Simulation summary

[DFT-PBEsol] wurtzite MgTe [P63mc, no. 186], (0001) plane strained biaxially by -2.4%: calculated E_gap = 2.36 eV [experimental value: unstrained MgTe (β, wurtzite, P63mc): band gap 3.49 eV (direct)]
[DFT (LDA)] BaAl4 [I4/mmm, no. 139], (001) plane strained biaxially by +4.5% (remark: without LO-TO splitting): highest Γ-point phonon frequency = 317 cm⁻¹
[HSE06@PBE] BSb, two-dimensional crystal: CBM depth below vacuum = 4.03 eV
[DFT-r2SCAN] MnFe2Pd4Ni5 [Pmm2, no. 25], (001) plane strained biaxially by -1%: magnetization M = 1.26 μB per atom
[DFT-r2SCAN] Fe2CoNi [P4/mmm, no. 123]: average DOS within approximately ±0.4 eV of the Fermi level = 0.797 states/eV per atom, degree of spin polarisation around EF = -67.78 %, maximum local spin moment = 3.002 μB
[WC] Sn2WSiO8 [R3m], at 1 GPa: electron band mass = 0.57 mₑ
[MS2] stannite Cu2MnSnS4: magnetization M = 0.62 μB per atom [experimental value: saturation moment per atom 0.5875 μB (in a saturating field, 1.4 K, vibrating-sample magnetometry)]
[DFT-PBEsol] PbZnTe2 [R-3m]: average volume per atom = 27.6 Å3/atom
[PET-OMat-S (machine-learned potential)] Co2Ni2GeSi3 [Pm, no. 6]: average volume per atom = 12.3 Å3/atom
[PBE+D3] Ag2CuAl [P3m1, no. 156]: average DOS within approximately ±0.2 eV of the Fermi level = 0.198 states/eV per atom
[rev-vdW-DF2] MnBiTe3 [C2/m]: cell parameter a = 7.327 Å, lattice parameter b = 12.53 Å, unit-cell parameter c = 6.830 Å, density = 7.179 g cm⁻³, average nearest-neighbor distance = 2.759 Å, β (conventional cell) = 107.3 deg
[revPBE] AuInSe2 [P3m1, no. 156]: calculated E_gap = 0.00 eV
[r2SCAN+D3(BJ)-ATM] zinc-blende BP, (001) plane strained biaxially by +2.25%: E(ε) − E(0) = 14.36 meV atom⁻¹, ⟨σ∥⟩ (tension positive) = 8.526 GPa
[MACE-MPA-0 (machine-learned potential)] Hf2SnO6 [P-3m1]: ΔEf = -2.97 eV atom⁻¹
[DFT-PBEsol] LaBiSc2O6 [R32], on the lattice of LaBiAl2O6: electron band mass = 0.43 mₑ
[B3LYP] anatase TiO2 [I41/amd, no. 141], (001) plane strained biaxially by -1%: calculated minimum direct band gap = 4.334 eV [experimental value: unstrained TiO2 (anatase, I41/amd): smallest direct gap 3.98 eV (experiment quoted from earlier work)]
[PET-OMat-S (machine-learned potential)] In3Ga4AlAs8 [Pm, no. 6], (001) plane strained biaxially by -1%: average volume per atom = 25.5 Å3/atom
[DFT (LDA)] Ag2CuSn [Pmn21, no. 31], ε_biax = +1.6% in the (100) plane, all other strains zero: average DOS within approximately ±0.2 eV of the Fermi level = 0.281 states/eV per atom
[DFT-PBEsol] cubic LaH3: average volume per atom = 10.4 Å3/atom
[HSE06@PBE] Pb2OF5 [C2/m, no. 12], lattice fixed to that of Sn2OF5: calculated minimum direct band gap = 2.526 eV
[PBE+U] Cs2Co3TiF12 [C2/m, no. 12]: average volume per atom = 16.8 Å3/atom
[vdW-DF-cx] Hf3W3Al2C4 [P3m1, no. 156]: calculated E_gap = 0.00 eV
[MACE-MPA-0 (machine-learned potential)] WPbO4 [Pnna, no. 52]: B0 = 58 GPa [experimental value: WPbO4 (I41/a): bulk modulus 67 GPa]
[DFT-r2SCAN] GdNiSb [F-43m, no. 216]: maximum local spin moment = 6.834 μB